Calculated properties

Experiment gives WSe2 (2H (Bernal-stacked) bilayer, P63/mmc) a hole mass of 0.38 m_e (few layers, 2 layers, scanning SET compressibility). 2H-WSe2 (space group P63/mmc) (+1% biaxial strain in the (0001) plane, other dimensions held) was studied in DFT-LDA, where its directional harmonic mean hole mass ⟨1/mh*⟩⁻¹ equals 0.808 m0, its strain energy equals 2.997 meV atom⁻¹ and its average of the two in-plane principal stresses (tension taken as positive) equals 2.408 GPa. ordered Hf0.5Zr0.5C (space group P4/mmm) was studied in GGA-PBE, where its electronic DOS in a window of about ±0.2 eV centered on the Fermi energy equals 0.140 states/eV per atom, its G_Hill equals 171.9 GPa, its E_VRH equals 413.3 GPa, its elastic modulus C11 equals 455.2 GPa, its elastic modulus C12 equals 134.0 GPa and its elastic modulus C13 equals 104.4 GPa. Experiment gives Si0.5Ge0.5 (diamond-type random alloy, Fd-3m) a highest zone-centre phonon of 490 cm⁻¹ (film, 300 K, Raman scattering). ordered Si0.5Ge0.5 (space group P3m1) was studied in GFN1-xTB (tight binding) (remark: without LO-TO splitting), where its highest optical phonon frequency at Γ equals 437 cm-1. LaLuO3 (space group Pnma) was studied in GGA-PBEsol, where its electron band mass equals 1.88 m0.